Computed values

## InGeO$_3$ (space group C2/c, No. 15)
r2SCAN meta-GGA results
energy above hull: 134 meV/atom
cohesive energy: 4.58 eV/atom
density: 5.66 g/cm³

## Sr$_6$As$_3$N (space group P2$_1$/c, No. 14)
r2SCAN+rVV10 results
elastic constant (C11): 64.1 GPa
elastic constant (C12): 33.5 GPa
elastic constant (C13): 27.7 GPa
elastic constant (C22): 80.5 GPa
elastic constant (C23): 26.4 GPa
elastic constant (C33): 66.1 GPa

## MoTe$_4$Br (space group P$\bar{1}$, No. 2)
r2SCAN+rVV10 results
mean Bader charge (Mo): 0.76 e
mean Bader charge (Te): -0.05 e
mean Bader charge (Br): -0.57 e

## Au$_2$Pd$_9$Sb (space group P4/mmm, No. 123)
r2SCAN meta-GGA results
nearest neighbours (Pd–Au): 2.78 Å
nearest neighbours (Pd–Pd): 2.78 Å
nearest neighbours (Pd–Sb): 2.78 Å

## Al$_2$SrS$_4$ (space group I422, No. 97)
r2SCAN meta-GGA results
distance to the next valence band: 0.20 eV

## K2Na2NpS4 (space group C2/m)
r2SCAN+rVV10 results
volume: 28 Å³/atom

## CuAg3Zn12 (space group P4/mmm)
r2SCAN meta-GGA results
volume: 14 Å³/atom

## Sn$_3$Mg$_5$K$_2$ (space group I4/mmm, No. 139)
r2SCAN meta-GGA results
resistivity times mean free path along worst axis: 592 ×10⁻¹⁶ Ω m²

## VErO$_4$ (space group I4$_1$/amd, No. 141)
r2SCAN meta-GGA results
volume: 13 Å³/atom
experiment: volume = 13.17 Å³/atom (diffraction)

## Pd$_4$CoFe (space group P4/mmm, No. 123)
r2SCAN meta-GGA results
volume: 14 Å³/atom

## Y8PdCu2 (space group C2/m)
r2SCAN meta-GGA results
mean Bader basin volume (Y): 22.0 Å³
mean Bader basin volume (Pd): 42.1 Å³
mean Bader basin volume (Cu): 35.4 Å³

## ZnLi$_2$GeBr$_6$ (space group P1, No. 1)
r2SCAN+rVV10 results
electron density of states mass: 2.0 m_e
effective density of conduction states at 300 K: 7.2e+19 per cm³
distance to the next conduction band: 0.46 eV
hole mass: 1.8 m_e
hole density of states mass: 3.4 m_e
effective density of valence states at 300 K: 1.6e+20 per cm³